Task: estimate the MACE-MPA-0 (machine-learned potential) result for the orthorhombic WP₂ (010) surface (22.2 Å film).
Answer: specific surface energy 1.20 J/m²

Task: estimate the DFT-r2SCAN result for the TiWRh₂ (110) surface (No. 123) (5.9 Å film) (remark: doubtful: it includes the strain energy of another functional's geometry).
Answer: specific surface energy 2.63 J/m²

Q: What does DFT-r2SCAN give for a carbon substitutional on nitrogen (site 2 of 6) in In₃GaAl₂N₆ (No. 1) (1 in 12)?
A: The length of lattice vector a is 3.287 Å, the unit-cell parameter b is 5.414 Å, the lattice constant c is 8.988 Å, the average nearest-neighbor distance at the doped site is 1.924 Å and the change in average atomic volume is 0.835 %.

Task: estimate the DFT-PBEsol result for CaCu5-type LaNi₅.
Answer: length of lattice vector a 4.913 Å, lattice constant c 3.921 Å, density 8.760 g cm⁻³, mean nearest-neighbor separation 2.489 Å and mean interatomic distance between nickel and its 6 nearest neighbouring atoms 2.427 Å
Experimentally, LaNi5 (P6/mmm) has a = 5.016, c = 3.983 Å (D2d) and a density of 8.27 g/cm³ (CaCu5 type, from unit cell).

Task: estimate the DFT-PBE result for the RuMnO₄ (010) surface (No. 65) (9.6 Å film) (remark: doubtful).
Answer: largest local magnetic moment (spin contribution) 2.998 Bohr magnetons

Q: What does DFT-PBE give for a neutral chlorine monovacancy in Cs₂PdCl₄ (No. 123) (28-atom cell, from the pure elements) (remark: doubtful: it includes the strain energy of another functional's geometry)?
A: The defect formation enthalpy ΔHf is 2.30 eV.

Task: estimate the DFT-PBE result for MgZnSc₂Al₂O₈ (No. 44) (remark: doubtful: it includes the strain energy of another functional's geometry).
Answer: heat of formation -2.89 eV/atom

Task: estimate the PBEsol+D3(BJ) result for a sheet of In₅GaSe₄S₂ (No. 8) (2 layers) (remark: doubtful).
Answer: conduction band minimum below the vacuum level 4.66 eV

Task: estimate the PBE+D3 result for the B3 AlAs (110) surface (10.1 Å film).
Answer: valence band maximum below the vacuum level 5.39 eV
When AlAs (F-43m) is measured, the ionisation energy is 6 eV.

Task: estimate the vdW-DF2 result for a sheet of 3R-MoS2 (R3m) (1 layer).
Answer: valence band maximum below the vacuum level 6.18 eV
Experiment gives MoS2 (2H monolayer, P63/mmc) an ionisation energy of 6.02 eV (monolayer, UPS).

Task: estimate the DFT-r2SCAN result for the (001) surface of YP (Fm-3m) (22.4 Å film).
Answer: density of states within about 0.2 eV of the Fermi energy 0.061 states/eV per atom

Task: estimate the PET-OMat-S (machine-learned potential) result for a nickel substitutional on iron in BaFe₂Al₉ (No. 191) (1 in 4).
Answer: substitution energy E_sub -0.83 eV